Computed values

compound & space group & method & result & observed \\
\hline
CoRhPdZn & No. 216 & r2SCAN & mean atomic volume 13.5 Å³/atom & - \\
lithium chromium oxide & No. 36 & r2SCAN & highest magnetic moment on any atom 2.36 μ_B; magnetization 0.00 T; ferromagnetic stabilization energy relative to the lowest competing magnetic order -78 meV per magnetic atom & LiCrO2 (R-3m): ordered moment 2.68 μB (for Cr, neutron diffraction) \\